Simulation summary

1. tetragonal thorium diantimonide (space group No. 129): DFT-PBE heat of formation -0.78 eV atom⁻¹
2. orthorhombic ScHoBr2Cl4 (space group No. 22): r²SCAN+rVV10 heat of formation -2.40 eV atom⁻¹
3. Sr2Pt2Cd (space group Immm): DFT-PBE heat of formation -0.74 eV atom⁻¹
4. tetragonal Ru2GdP2 (space group No. 139): DFT-r2SCAN heat of formation -1.11 eV atom⁻¹
5. orthorhombic PtMgBa (space group No. 62): DFT-r2SCAN heat of formation -0.72 eV atom⁻¹
6. Ac2RuIn (space group Pmmn): r²SCAN+rVV10 heat of formation -0.32 eV atom⁻¹
7. hexagonal Pd2IrSc3Sm3 (space group No. 189): DFT-r2SCAN heat of formation -0.68 eV atom⁻¹
8. hexagonal MoW2C3 (space group No. 194): DFT-r2SCAN heat of formation -0.08 eV atom⁻¹
9. Li2NiO3 (space group C2/m): DFT-r2SCAN heat of formation -1.67 eV atom⁻¹
10. rhombohedral calcium hexafluoroplatinate(IV) (space group No. 148): DFT-r2SCAN heat of formation -2.59 eV atom⁻¹
11. tetragonal SnPt5P (space group No. 123): DFT-r2SCAN heat of formation -0.41 eV atom⁻¹
12. tetragonal Ga2NpGe (space group No. 123): DFT-r2SCAN heat of formation -0.43 eV atom⁻¹
13. hexagonal HgAs2O3 (space group No. 191): optB86b-vdW heat of formation -0.91 eV atom⁻¹
14. tetragonal barium fluorohydride (space group No. 131): DFT-r2SCAN heat of formation -2.39 eV atom⁻¹
15. tetragonal ZnBa2 (space group No. 139): r²SCAN+rVV10 heat of formation -0.14 eV atom⁻¹
16. rhombohedral Sn3ThN (space group No. 166): DFT-r2SCAN heat of formation -0.67 eV atom⁻¹
17. tetragonal Al2Ni4Ca (space group No. 136): DFT-r2SCAN heat of formation -0.32 eV atom⁻¹
18. BaPdAg (space group P63/mmc): DFT-r2SCAN heat of formation -0.41 eV atom⁻¹
19. Th5Sn3 (space group I4/mcm): DFT-PBE heat of formation -0.44 eV atom⁻¹; vs lab value: Th5Sn3 (P63/mcm): formation enthalpy -510 kJ/mol (give or take 0.021, by direct synthesis calorimetry)
20. rhombohedral Sn3Zn4PbO12 (space group No. 161): r²SCAN+rVV10 heat of formation -1.67 eV atom⁻¹
21. CrCl2 (space group P-4m2): r²SCAN+rVV10 heat of formation -1.26 eV atom⁻¹; vs lab value: CrCl2 (orthorhombic, Pnnm): formation enthalpy -395.4 kJ/mol, or -1.366 eV/atom (298 K)
22. orthorhombic Al4Th3 (space group No. 71): DFT-r2SCAN heat of formation -0.42 eV atom⁻¹
23. MnOCl (space group P21/m): r²SCAN+rVV10 heat of formation -1.82 eV atom⁻¹
24. monoclinic LiSi11BO24 (space group No. 5): DFT-r2SCAN heat of formation -2.95 eV atom⁻¹